First-principles data

crystal  symmetry  system  theory  remark  V/N [Å³ per atom]  measured
Ga3AlP3N  Pmm2  -  GFN1-xTB (tight binding)  -  19.6  -
Cs3Li3Sb2  R-3m, no. 166  -  LDA  -  35.9  -
TiPdNiGa  F-43m, no. 216  -  r²SCAN+rVV10  -  13.6  -
TiCo2Al3  P4/mmm, no. 123  -  HISS  -  12.5  -
magnesium telluride (MgTe)  P4_2/mnm, no. 136  at 1.5 gigapascals  SCAN+rVV10  -  33.3  MgTe (P63mc) at ambient pressure: volume = 33.00 Å³/atom (diffraction)
MgTiRhGa  F-43m, no. 216  -  LDA  -  14.3  -
Ti4C2SnP  P-6m2, no. 187  -  PBEsol  -  13.4  -
LuScIn4S8  C2/m  -2% biaxial strain in the (010) plane  PBEsol  -  23.1  -
Ni3AuIn4  Im-3m, no. 229  -  HSE06  -  16.4  -
HfTa2Pt2S10  C2/m, no. 12  (100) in-plane biaxial strain of -1.5%  r²SCAN+D3(BJ)  -  19.8  -
Ba2Ca2GaSn  P-1  -  HSE06  -  38.2  -
BaTiN2  P4/nmm, no. 129  -  LDA  -  15.3  -
CaCu2O4  I4_1/a, no. 88  -  PET-OMat-S (machine-learned potential)  -  11.3  -
Sr2RuGa  R3m, no. 160  -  HSE06  -  33.0  -
CuAl4InO8  R3m  -  SevenNet-0 (machine-learned potential)  -  10.4  -
TaZr3Ti2N6  P-3m1, no. 164  -  N12  -  10.6  -
Ca2PtAu  P4/mmm, no. 123  -  PET-OMat-S (machine-learned potential)  -  22.8  -
Cd5SSe4  R3m, no. 160  -  PET-OMat-S (machine-learned potential)  -  29.1  -
YFe2SiGe  I4mm, no. 107  -  HSE06  doubtful: it relaxed to a cell whose proportions differ from the given one's by over 8%  16.5  -
AgHfZn4  P6/mmm, no. 191  -  r2SCAN  -  15.9  -
Mg4Pd6SbAs  C2/m, no. 12  -  SOGGA11  -  16.8  -
GaCl2I  C2/m, no. 12  -  rVV10  -  33.3  -
HgSe  R3m  -  rev-vdW-DF2  -  30.7  HgSe (F-43m): volume = 28.07 Å³/atom (diffraction)
Zr6AuSn  Pm-3  -  N12  -  21.0  -
zinc-blende GaAs  F-43m  +2% biaxial strain in the (110) plane  r2SCAN  -  23.5  unstrained GaAs (F-43m): volume = 22.59 Å³/atom (diffraction)
Pb5Si2C  Cmm2, no. 35  -  PBEsol  -  25.9  -
TiFeCoGa  F-43m, no. 216  -  HSE06  -  11.9  -
MgPd3Cu2  P-3m1  -  HSEsol  -  13.6  -
Ga4Al2PSb5  P3m1, no. 156  -  SCAN  -  27.5  -
NiAs-type IrSn  -  (11-20) in-plane biaxial strain of +1.5%  optB88-vdW  -  20.1  unstrained IrSn (P63/mmc): volume = 19.05 Å³/atom (diffraction)
Ti4AlSn  C2/m, no. 12  -  r²SCAN+SOC  -  17.4  -
V3MoSi2Ge2  Pmm2, no. 25  -  SCAN+rVV10  -  13.8  -